Simulation summary

PbF4 [No. 171] was studied in hybrid DFT (HSE06), where its calculated E_gap equals 3.2 eV.

CuAu-ordered GaAlAs2 [P-4m2] was studied in DD-RSH-CAM with spin-orbit coupling, where its calculated E_gap equals 1.9 eV.

Re2Ni2Ir [No. 11] was studied in DFT (r2SCAN), where its calculated E_gap equals 0.0 eV.

In the lab, GaTaO4 (P2/c) shows a band gap of 4.61 eV (powder, diffuse reflectance). GaTaO4 [No. 65] was studied in hybrid DFT (HSE06), where its calculated E_gap equals 3.6 eV.

Within hybrid DFT (HSE06), CaLa2HfO6 [No. 146] is found to have a calculated E_gap of 6.1 eV.

Al(N3)3 [No. 155] was studied in DD-RSH-CAM, where its calculated E_gap equals 5.4 eV.

Experimentally, BaAl2S4 (cubic, Pa-3) has a band gap of 4.1 eV. Within an optimally tuned hybrid with spin-orbit coupling, BaAl2S4 [No. 40] is found to have a calculated E_gap of 5.7 eV.

Within r²SCANh, LaBiO2Cl2 [No. 11] is found to have a calculated E_gap of 5.1 eV.

Within hybrid DFT (HSE06), LiTlWO4 [No. 216] is found to have a calculated E_gap of 5.3 eV.

Within DFT (r2SCAN), Ba2Mg14Pt3 [No. 166] is found to have a calculated E_gap of 0.0 eV.

Within DFT (r2SCAN), TaFeB3 [No. 63] is found to have a calculated E_gap of 0.0 eV.

Within DFT-PBE, W2IrB2 [Immm] is found to have a calculated E_gap of 0.0 eV.

Within DFT (r2SCAN), Ag3AsCl6 [C2/m] is found to have a calculated E_gap of 1.4 eV.

RbGaSb2 [No. 138] was studied in r²SCAN+rVV10, where its calculated E_gap equals 1.1 eV.

KLu2AuO4 [No. 164] was studied in an optimally tuned hybrid with spin-orbit coupling, where its calculated E_gap equals 4.1 eV.

Within DFT (r2SCAN), LiCo2AsP [No. 123] is found to have a calculated E_gap of 0.0 eV.

Within r²SCAN+U, Li2FeO3 [No. 14] is found to have a calculated E_gap of 1.1 eV.

Within DFT (r2SCAN), Li3Mg2Hg [No. 156] is found to have a calculated E_gap of 0.0 eV.

In the lab, RbF (rock salt, Fm-3m) shows a band gap of 10.3 eV (mostly low-temperature values). CsCl-type RbF was studied in r²SCAN+rVV10, where its calculated E_gap equals 7.4 eV.

Ba2LuPaO6 [No. 225] was studied in DD-r²SCANH with spin-orbit coupling, where its calculated E_gap equals 6.1 eV.

hexagonal BaH2 was studied in DFT (r2SCAN), where its calculated E_gap equals 2.3 eV.

AgPbOBr [No. 129] was studied in hybrid DFT (HSE06), where its calculated E_gap equals 1.2 eV.

Within GW (G0W0@r²SCAN), RbTl4Br5 [No. 123] (start: r²SCAN) is found to have a calculated E_gap of 3.6 eV.

Within r²SCAN+rVV10, Tl2CuMnFeS4 [No. 93] is found to have a calculated E_gap of 0.6 eV.

As measured, Cr2S3 (R-3) has a band gap of 0.98 eV (powder, UV-Vis absorption). Within DFT-PBE, rhombohedral Cr2S3 is found to have a calculated E_gap of 0.3 eV.

double perovskite Cs2AgInF6 [Fm-3m] was studied in hybrid DFT (HSE06), where its calculated E_gap equals 4.3 eV.

NaCu(SO4)F [No. 15] was studied in DFT (r2SCAN), where its calculated E_gap equals 1.6 eV.

Measurements on CuTeCl (I41/amd) find an optical gap of 1.4 eV (single crystal, 298 K, spectral reflectance). CuTeCl [C2] was studied in r²SCAN+rVV10, where its calculated E_gap equals 0.6 eV.

Within DFT-PBE, Rb2NaMnO4 [P21/m] is found to have a calculated E_gap of 1.4 eV.

Within DFT (r2SCAN), Ta2Ru3Pd3 [No. 47] is found to have a calculated E_gap of 0.0 eV.

BaPb2F6 [No. 159] was studied in HSEsol, where its calculated E_gap equals 5.7 eV.

Within hybrid DFT (HSE06), Ca2P2S6 [No. 14] is found to have a calculated E_gap of 4.2 eV.